First-principles data

crystal; space group; system; functional; remark; result; measured
TlF-I; -; nanosheet, 2 layers; LDA; -; hole eff. mass (directional harmonic avg.) 1.150 mₑ; -
BiYO₂Te; I4mm; (100) surface plane, 3.9 Å film; PBEsol; doubtful: it includes the strain energy of another functional's geometry; specific surface energy 0.8 J m⁻²; -
rock-salt LaTe; Fm-3m; Y substituting for La, 1 in 16; r2SCAN; -; N(E) within ~0.4 eV of EF 0.681 states/eV per atom; -
hexagonal MnNiGe; -; Au_Ni, 25% Au; PBE; -; "lattice parameter along the a axis 4.080 Å; c lattice constant 5.828 Å; average distance from the dopant site to its 11 nearest neighbors 2.905 Å; volume change per atom 10.91 %"; -
hexagonal WSi₂; P6₄22; (0001) surface plane, 8.9 Å film; rVV10; doubtful: it includes the strain energy of another functional's geometry; specific surface energy 2.1 J m⁻²; -
Au₃In₃Sb₂; Pmm2; -; PBE; -; "lattice parameter along the a axis 5.005 Å; cell length b 8.542 Å; c lattice constant 4.929 Å; ρ_calc 9.290 g/cm³; mean distance to the closest neighbouring atom 2.799 Å; average distance from In to its 4 nearest neighbors 2.868 Å"; -
cuprite (Cu₂O); -; -; PBEsol+D3; -; "calculated max. energy gap near EF 0.547 eV; calculated occupied-unoccupied gap 0.547 eV"; band gap = 2.17 eV (cuprite)
wurtzite MgSe; P6₃mc; neutral Cuᵢ, 36-atom cell; RPBE; doubtful: the moment doesn't fit the electron count, so bands are partly filled on this k-mesh; "calculated max. energy gap near EF 1.890 eV; calculated occupied-unoccupied gap 0.000 eV"; undoped MgSe (zinc blende, F-43m): band gap = 4.05 eV (300 K)